Simulation summary

1. rhombohedral AlIn₂GaO₆ in R3: MACE-MPA-0+D3(BJ) (machine-learned potential) elastic stiffness c44 79.00 GPa, polycrystalline Poisson's ratio ν (Hill average) 0.307, polycrystalline longitudinal elastic wave velocity vl 6.846 km s⁻¹, polycrystalline transverse sound velocity 3.611 km s⁻¹, θD from the mean sound velocity 541.0 K
2. Cr2PAs in P-6m2: PET-OMat-S (machine-learned potential) elastic stiffness c44 118.1 GPa, polycrystalline Poisson's ratio ν (Hill average) 0.150, polycrystalline longitudinal elastic wave velocity vl 4.729 km s⁻¹, polycrystalline transverse sound velocity 3.034 km s⁻¹, θD from the mean sound velocity 402.1 K
3. TiAgGe in I4/mmm: PET-OMat-S (machine-learned potential) elastic stiffness c44 37.27 GPa
4. 1T-tin diselenide in P3̄m1: vdW-DF-cx elastic stiffness c44 10.10 GPa, polycrystalline Poisson's ratio ν (Hill average) 0.288
5. hexagonal La₂Pd₄Ga₃Al₃ in P6/mmm: PET-OMat-S (machine-learned potential) elastic stiffness c44 50.60 GPa
6. GeSi4C5 in I-4m2, on the lattice of PbSi4C5: PET-MAD-S 1.6+D3(BJ) (machine-learned potential) elastic stiffness c44 191.5 GPa, polycrystalline Poisson's ratio ν (Hill average) 0.106, polycrystalline longitudinal elastic wave velocity vl 10.10 km s⁻¹, polycrystalline transverse sound velocity 6.704 km s⁻¹, θD from the mean sound velocity 963.4 K
7. Co2NiGe6 in P-3m1: PET-OMat-S (machine-learned potential) elastic stiffness c44 40.45 GPa
8. tetragonal Ag₂HgSiTe₄ in I4̄2m: SevenNet-0 (machine-learned potential) elastic stiffness c44 11.40 GPa, polycrystalline Poisson's ratio ν (Hill average) 0.399, polycrystalline longitudinal elastic wave velocity vl 2.834 km s⁻¹, polycrystalline transverse sound velocity 1.164 km s⁻¹, θD from the mean sound velocity 122.9 K
9. rhombohedral PbSnSe₂ in R3̄m, cell parameters taken from PbSnS₂: PET-OMat-S (machine-learned potential) elastic stiffness c44 58.10 GPa
10. rhombohedral ordered Hf₀.₅Zr₀.₅N in R3m: PET-MAD-S 1.6 (machine-learned potential) elastic stiffness c44 58.97 GPa, polycrystalline Poisson's ratio ν (Hill average) 0.346, polycrystalline longitudinal elastic wave velocity vl 5.694 km s⁻¹, polycrystalline transverse sound velocity 2.763 km s⁻¹, θD from the mean sound velocity 374.7 K
11. tetragonal AuPdNi₂ in I4̄m2: EAM (force field) elastic stiffness c44 57.33 GPa, polycrystalline Poisson's ratio ν (Hill average) 0.384
12. rhombohedral Be₃Cd₂Zn₂Se₇ in R3m: MACE-MPA-0+D3(BJ) (machine-learned potential) elastic stiffness c44 19.91 GPa, polycrystalline Poisson's ratio ν (Hill average) 0.328, polycrystalline longitudinal elastic wave velocity vl 4.379 km s⁻¹, polycrystalline transverse sound velocity 2.217 km s⁻¹, θD from the mean sound velocity 265.3 K
13. rhombohedral Mn₂Co₄SiSb in R3̄m: PET-OMat-S (machine-learned potential) elastic stiffness c44 70.03 GPa
14. rutile titanium dioxide in P4₂/mnm: MACE-MPA-0 (machine-learned potential) elastic stiffness c44 109.0 GPa, polycrystalline Poisson's ratio ν (Hill average) 0.278 [lab value: C44 = 123.9 GPa (rutile, single crystal), Poisson's ratio = 0.28 (296 K, purity 99.6%, sample density 4.01 g/cm3)]
15. VMoN2 in R-3m: PET-OMAD-S (machine-learned potential) elastic stiffness c44 129.0 GPa, polycrystalline Poisson's ratio ν (Hill average) 0.382, polycrystalline longitudinal elastic wave velocity vl 7.366 km s⁻¹, polycrystalline transverse sound velocity 3.224 km s⁻¹, θD from the mean sound velocity 518.0 K
16. tetragonal WTaGe₂Si₂ in P4mm: PET-MAD-S 1.6 (machine-learned potential) elastic stiffness c44 169.2 GPa, polycrystalline Poisson's ratio ν (Hill average) 0.167, polycrystalline longitudinal elastic wave velocity vl 5.785 km s⁻¹, polycrystalline transverse sound velocity 3.658 km s⁻¹, θD from the mean sound velocity 490.1 K
17. tetragonal Al₅P₂As₂Sb in I4̄m2: PET-OMAD-S+D3(BJ) (machine-learned potential) elastic stiffness c44 47.42 GPa, polycrystalline Poisson's ratio ν (Hill average) 0.295, empirically predicted hardness HV 5.294 GPa, polycrystalline longitudinal elastic wave velocity vl 5.889 km s⁻¹, polycrystalline transverse sound velocity 3.173 km s⁻¹, θD from the mean sound velocity 374.4 K
18. rhombohedral Li₃Nb₂Ir₃B in R3m: PET-OMat-S (machine-learned potential) elastic stiffness c44 27.53 GPa
19. rhombohedral CSi₃ in R3̄m: MACE-MPA-0 (machine-learned potential) elastic stiffness c44 21.93 GPa, polycrystalline Poisson's ratio ν (Hill average) 0.328, empirically predicted hardness HV 5.182 GPa
20. body-centered cubic molybdenum: r²SCAN elastic stiffness c44 102.7 GPa, polycrystalline Poisson's ratio ν (Hill average) 0.302, polycrystalline longitudinal elastic wave velocity vl 6.550 km s⁻¹, polycrystalline transverse sound velocity 3.487 km s⁻¹, θD from the mean sound velocity 463.7 K [lab value: C44 = 110 GPa (single crystal, 293 K, ultrasonic), Poisson's ratio = 0.32 (bcc, 298 K), longitudinal speed of sound = 6370 m/s (bcc, 298 K), transverse speed of sound = 3505 m/s (293 K), Debye temperature = 450 K (compiled low-temperature limit)]
21. cubic copper in Fm3̄m: PBE elastic stiffness c44 78.13 GPa, polycrystalline Poisson's ratio ν (Hill average) 0.340, polycrystalline longitudinal elastic wave velocity vl 4.862 km s⁻¹, polycrystalline transverse sound velocity 2.394 km s⁻¹, θD from the mean sound velocity 349.2 K [lab value: C44 = 75.3 GPa, Poisson's ratio = 0.343 (annealed), longitudinal speed of sound = 4759 m/s, or 4.759 km/s (293 K), transverse speed of sound = 2310 m/s (fcc, polycrystal), Debye temperature = 340 K (approximate)]
22. fcc silver: rev-vdW-DF2 elastic stiffness c44 47.43 GPa, polycrystalline Poisson's ratio ν (Hill average) 0.366, polycrystalline longitudinal elastic wave velocity vl 3.747 km s⁻¹, polycrystalline transverse sound velocity 1.725 km s⁻¹, θD from the mean sound velocity 224.2 K [lab value: C44 = 46.1 GPa, Poisson's ratio = 0.37 (fcc), longitudinal speed of sound = 3600 m/s, or 3.6 km/s (typical value), transverse speed of sound = 1610 m/s, or 1.61 km/s (298 K), Debye temperature = 225 K (compiled low-temperature limit)]
23. cubic platinum in Fm3̄m: PBE elastic stiffness c44 66.63 GPa [lab value: C44 = 73.4 GPa (single crystal, 300 K, inelastic X-ray scattering)]
24. LuHg in Pm-3m, on the lattice of LuAu: PBE elastic stiffness c44 57.68 GPa, polycrystalline Poisson's ratio ν (Hill average) 0.347, polycrystalline longitudinal elastic wave velocity vl 3.396 km s⁻¹, polycrystalline transverse sound velocity 1.643 km s⁻¹, θD from the mean sound velocity 196.4 K